Simulation summary

PBEsol predicts that Al2PAs [P3m1] has a volumetric mass density of 3.070 g cm⁻³, an average nearest-neighbor distance of 2.395 Å, a unit-cell parameter a of 3.940 Å, a c lattice constant of 19.30 Å and an avg. NN distance at the Al site (4 neighbors) of 2.413 Å.
SevenNet-l3i5 (machine-learned potential) predicts that Au3P [P-3m1] has an enthalpy of formation of 0.19 eV per atom.
LDA predicts that Sn2AsF [Pmn2_1] (P = 1 GPa) (remark: doubtful: the gap is so narrow that the bands may be crossed or inverted) has a theoretical minimum vertical band gap of 0.696 eV.
r2SCAN predicts that GeSc2Se2Te2 [I-4m2] (+0.8% biaxial strain parallel to (001)) has a relative change in the (001) interplanar spacing of -0.176 %.
PBE gives magnesium zinc oxide (Mg5ZnO6) [P2/m] (-3.6% axial strain in the [001] direction) a minimum optical phonon frequency ω_min at the Γ point (imaginary modes negative) of 149.2 1/cm, a relative permittivity εr (electronic contribution, averaged over directions) of 3.426 and an orientationally averaged refractive index in the long-wavelength limit of 1.851.
PBE gives Ti2CO6 [C222] a volumetric mass density of 2.438 g cm⁻³, an average nearest-neighbor distance of 1.579 Å, a unit-cell parameter a of 5.482 Å, a cell parameter along the b axis of 8.751 Å, a c lattice constant of 5.785 Å and an avg. NN distance at the C site (4 neighbors) of 1.388 Å.
GW (G0W0 from PBEsol) gives K2TaVO6 [Fm-3m] a theoretical VBM–CBM gap of 1.50 eV.
WC predicts that tungsten arsenide (WAs) [I4_1md] (remark: doubtful: it includes the strain energy of another functional's geometry) has an enthalpy of formation of 0.14 eV per atom.
Experimentally, NaF (Fm-3m) has a band gap of 11.5 eV (approximate value). optB88-vdW predicts that sodium fluoride (NaF) [F-43m] has a theoretical minimum vertical band gap of 5.416 eV.
WC predicts that Si4GeC3 [P-43m] (remark: doubtful) has a density of states within about 0.2 eV of the Fermi energy of 0.123 states/eV per atom.
r2SCAN gives HfPtS4 [P2/m] an orientationally averaged effective hole mass (harmonic average) of 0.601 m0.
PBEsol predicts that Cr2NbCN2 [P3m1] (in the NbW2CN2 lattice) (remark: doubtful) has a density of states within about 0.2 eV of the Fermi energy of 0.466 states/eV per atom.
LDA gives full-Heusler Fe2MnSi ([111] axis strained by +2%, remaining dimensions unchanged) a density of states within about 0.2 eV of the Fermi energy of 0.982 states/eV per atom, an average band velocity magnitude at EF of 1.372 10⁵ m/s, a spin polarization near EF of 97.40 % and a highest spin magnetic moment among all atomic sites of 2.786 Bohr magnetons.
PBEsol gives manganese chromium cobalt boride (MnCr2CoB2) [Cm] a density of states within about 0.2 eV of the Fermi energy of 0.651 states/eV per atom.
In experiments on unstrained CsBrF6 (R-3), the volume is 17.48 Å³/atom (diffraction). PBE+D3(BJ) gives CsBrF6 [R-3] (-1.5% axial strain in the [0001] direction) a V/N of 18.3 A^3/atom.
In experiments on unstrained MoSe2 (P63/mmc), the smallest direct gap is 1.57 eV (300 K, A exciton transition energy, exciton binding not added). PBE0@PBE predicts that 3R-MoSe2 (+1% biaxial strain parallel to (0001)) has a theoretical minimum vertical band gap of 2.490 eV.